Computed values

ordered La2PtPdAs1.5P0.5 in C2; PBEsol; volume: 21.4 Å³ per atom
orthorhombic MnCoSi in Pnma, uniaxial strain ε = +2% along [010]; PBEsol; density of states within about 0.4 eV of the Fermi level: 0.713 states/eV per atom; spin polarisation near the Fermi level: -21.84 %; largest spin moment on one atom: 2.768 μB; energy relative to the unstrained cell: 2.577 meV/atom; uniaxial stress, positive in tension: 3.929 GPa [experiment: unstrained MnCoSi (Pnma): ordered moment 2.2 μB (powder, for Mn, neutron diffraction)]
ZnSnO3 in R-3c; r²SCAN; energy of formation: -1.76 eV per atom
TiMn2P2 in I4/mmm; optB88-vdW; calculated band gap: 0.00 eV
ordered Ba0.5Sr0.5GeSe2 in P2/m; r²SCAN; mean electron mass: 0.25 electron masses
U2Ni3Al in P63/mmc, +2.4% uniaxial strain along [11-20]; v2-sregTM; net moment: 0.52 μB per atom
CoZr4N5 in I4/m, opposite spins on successive (101) layers; HISS; net moment: 0.00 μB per atom
Pb2Hf7O16 in R-3; r²SCAN; density: 10.18 g/cm³; mean distance to the nearest neighbour: 2.109 Å; lattice constant a: 6.363 Å; lattice constant c: 26.79 Å; mean distance from the Pb site to its 8 nearest neighbours: 2.629 Å
CaCuAuSn2 in P1; SevenNet-0 (machine-learned potential); volume: 23.4 Å³ per atom
La2Au6Tl in P-3m1, cell parameters taken from La2Au6Al; r2SCAN+rVV10+SOC; density of states within about 0.2 eV of the Fermi level: 0.419 states/eV per atom
In2PbCl2Br2 in C2/m, +2.4% biaxial strain in the (001) plane; HSE06; calculated band gap: 2.24 eV
Zr4AlSiC2 in P-6m2; SevenNet-l3i5 (machine-learned potential); volume: 17.0 Å³ per atom
VCu in Pm-3m; PBEsol; energy of formation: 0.30 eV per atom
Zr2TaC2 in C2/c; r2SCAN+D3(BJ)-ATM; density of states within about 0.2 eV of the Fermi level: 0.355 states/eV per atom
ordered Cu2Te0.5Se2.5 in I4/m; r2SCAN+D3(BJ) (remark: doubtful: it includes the strain energy of another functional's geometry); energy of formation: -0.04 eV per atom
HfAl2F8 in C2/m, cell parameters taken from HfGa2F8; HSE06; calculated band gap: 3.92 eV